DFT results

We ran PBEsol on zinc-blende InSb [F-43m] (+2.4% uniaxial strain along [110]) and found that its E_strained − E_unstrained is 2.911 meV atom⁻¹ and its applied uniaxial stress (σ > 0 for tension) is 1.296 GPa.

When Rh3CoGa2 [P2/m] is calculated with HISS, the cell volume per atom is 13.3 Å^3/atom.

When Al2ZrO5 [Cmcm] is calculated with PBEsol+U, the average electron effective mass is 1.45 m_e.

When Nb2Ru4Mo3 [P-3m1] is calculated with PET-OMAD-S (machine-learned potential), the cell volume per atom is 15.1 Å^3/atom.

When RuAl3 [C2/c] is calculated with N12, the cell volume per atom is 14.9 Å^3/atom.

When Ag2In2TeSe3 [C2] is calculated with HISS+SOC, the calculated band gap is 1.26 eV.

We ran EAM (force field) on TaAu5 [P4/mmm] (remark: doubtful: it relaxed to a cell whose proportions differ from the given one's by over 8%) and found that its C11 is 232.3 GPa, its C12 is 99.75 GPa, its C13 is 141.2 GPa, its C33 is 170.9 GPa and its C44 is 35.01 GPa.

When Ta3Si2 [P4/mbm] is calculated with rMS-RPBEl, the average DOS within approximately ±0.4 eV of the Fermi level is 0.517 states/eV per atom.

We ran r2SCAN on Sr4HfGe3O12 [P-1] (on the lattice of Ca4HfGe3O12) and found that its lowest ω_opt(Γ) (< 0 if imaginary) is 56.75 1/cm, its one-third of the trace of the high-frequency dielectric tensor is 4.008 and its isotropically averaged refractive index n(λ → ∞) is 2.002.

When MgCdSSe [P3m1] ((0001) in-plane biaxial strain of +3%) is calculated with r2SCAN, the cell volume per atom is 26.6 Å^3/atom.

When zinc-blende lutetium nitride is calculated with r2SCAN (remark: without LO-TO splitting), the highest optical phonon frequency at Γ is 476 1/cm. Measurements on LuN (Fm-3m) find a highest zone-centre phonon of 273 cm⁻¹ (film, far-infrared FTIR).

We ran r2SCAN-L on GaAl3As3Sb [R3m] and found that its cell volume per atom is 24.4 Å^3/atom.

We ran HISS on SrInGeH [P3m1] and found that its cell volume per atom is 21.8 Å^3/atom.

We ran HSE12s on θ-TaN [P-6m2] and found that its cell volume per atom is 10.6 Å^3/atom. Experiment gives it a volume of 10.78 Å³/atom (diffraction).

We ran HSE06 on ordered Ga0.5Al0.5N [R3m] and found that its calculated band gap is 3.88 eV.

We ran r2SCAN+D3(BJ)-ATM on InP [P42/mnm] and found that its cell volume per atom is 26.8 Å^3/atom. In experiments on InP (F-43m), the volume is 25.41 Å³/atom (diffraction).